DFT results

SnNi6Sc12 (Im-3) by r2SCAN (remark: the magnetic order is undecided) -> largest local moment 0.04 μB, magnetization 0.05 T, unsigned degree of spin polarisation at EF 32 %, energy advantage of parallel spin alignment over the best alternative arrangement 1 meV per magnetic atom
AlNb5C2 (Immm) by r2SCAN -> net spin moment 0.00 μB/atom
Li2SiF6 (P321), (11-20) surface by r²SCAN+rVV10 -> χ (semilocal DFT) -0.39 eV, ionization energy (IE) calculated with a semilocal XC functional 9.23 eV
NiCo (R-3m) by r2SCAN -> average energy of a set of vacancies 1.73 eV
TiScNaO4 (Pnma) by HSE06 -> calculated direct band gap 4.25 eV
Y4TeS2 (R-3m) by r²SCAN+D4 -> elongation ratio of the Wulff shape 1.1, flatness of the crystal's equilibrium form 1, area-averaged γ of the equilibrium crystal shape (ECS) 0.76 J/m2, E_f of a 5 nm nanoparticle -1.572 eV atom⁻¹
V3NbTa4 (Pmmm) by r2SCAN -> crystal density 12.10 g/cm3, energy above the convex hull of competing phases 82 meV per atom, E_coh 6.53 eV atom⁻¹, total density of states (TDOS) at EF 1.30 per eV per atom
MoNi2Rh (Pmm2), interstitial F by r2SCAN -> binding energy Eb of one inserted F atom -0.38 eV, effective volume of one added fluorine atom 11.4 Å³, change in total cell magnetisation on addition of one fluorine atom 1.3 μB
Nb3Rb2F9 (C2/m) by DD-r²SCANH with spin-orbit coupling -> DD-r2SCANH minimum direct gap minus fundamental gap 0.00 eV
AlIn3P4 (P-43m), Br_i by the study of a defect (r²SCAN, against HSE06's band edges, with one trapped carrier's self-interaction removed) -> ΔEf of the defect at midgap under optimal growth conditions for its formation 3.42 eV, interstitial formation energy at mid-gap (elemental reference) 2.24 eV
NbNi16Sr15O48 (P1) by r²SCAN+U -> average volume per atom 12.1 Å^3/atom
Mg7CuZn16As16 (C2/m) by B3LYP -> calculated energy band gap 0.00 eV
α-CrCdO4 by HSE06 -> calculated direct band gap 3.54 eV, bandgap calculated with spin–orbit coupling (SOC) 3.54 eV
Zn(C2H7ON4)(PO4) (P21/c) by HSE06 -> calculated energy band gap 6.19 eV
MgGdCsS3 (Cmcm) by r2SCAN -> net spin moment 0.00 μB/atom
Sr5Ge2N6 (C2/c) by r2SCAN -> average volume per atom 17.5 Å^3/atom
Hg5CsCl11 (C2/m) by r²SCAN+rVV10 -> average volume per atom 27.7 Å^3/atom [observed: volume 28.81 Å³/atom (diffraction)]
Ga2Mg2BaN4 (Cm) by an estimate of Ce³⁺'s light (r²SCAN+U ΔSCF and a learned potential's force constants, scaled to measurement) -> estimated Ce³⁺ 5d→4f emission energy 2.25 eV
Mo3Zn2O8 (P63mc), Al_Mo by the study of a defect (r²SCAN, against HSE06's band edges) -> ΔEf of the defect at midgap under optimal growth conditions for its formation 1.22 eV
PdCrTiO6 (P42nm) by r²SCAN+U -> crystal density 5.48 g/cm3, energy above the convex hull of competing phases 36 meV per atom
ThCr2Si2-type Co2LaSi2, (1 0 2) face by r2SCAN -> WF 4.05 eV
Ga3ZnCa (I4mm), (1 1 0) face by r2SCAN -> surface energy γ 0.90 J/m2
WNb7Li24O32 (Cm) by r2SCAN -> crystal density 4.25 g/cm3, energy above the convex hull of competing phases 15 meV per atom, E_coh 5.42 eV atom⁻¹
BaY2PdO5 (P4/mbm) by r2SCAN -> shear modulus G 69 GPa, elastic modulus 180 GPa
α-GeTe by r2SCAN -> average volume per atom 27.9 Å^3/atom [observed: GeTe (Fm-3m): volume 27.27 Å³/atom (diffraction)]
SnRb2As2Se6 (P-3) by r²SCAN+rVV10 -> net spin moment 0.00 μB/atom
Li3Rh2Zn4 (P-3m1) by r2SCAN -> calculated energy band gap 0.00 eV
eta-Ta2N3, dilute P dopant by r2SCAN -> N-site substitutional solution enthalpy of P 2.31 eV, E_sol(P_N) at the solubility limit 2.66 eV, ΔV per P-for-N substitution 10.1 Å³
Zr2CN (R-3m), (10-14) face by the study of adsorption in HSE06 (starting from r²SCAN's structures) -> oxygen adsorption energy calculated with the HSE06 hybrid functional 0.046 eV
Sr8Cr7WO32 (P1), (111) surface, no spin by r2SCAN -> surface energy γ 0.36 J/m2
ZnO, (10-10) face by the study of adsorption in HSE06 (starting from r²SCAN's structures) (remark: at this coverage) -> hydrogen adsorption energy calculated with the HSE06 hybrid functional 0.369 eV
OsTi3Zr2 (R-3m) by r2SCAN -> incompressibility 142 GPa